Simulation summary

HISS run on Zr2RuVN4 (P3m1), at the lattice parameters of Zr2NbVN4 finished: density of states within about 0.2 eV of the Fermi level = 0.461 states/eV per atom
rev-vdW-DF2 run on Ti4Fe (I4/m) finished: volume = 15 Å³ per atom
AK13 run on Sr2Sn (Fm-3m) finished: mean electron effective mass = 0.97 electron masses
r²SCAN run on orthorhombic WSnO4 finished: volume = 14 Å³ per atom [measured: volume = 13.65 Å³/atom (diffraction)]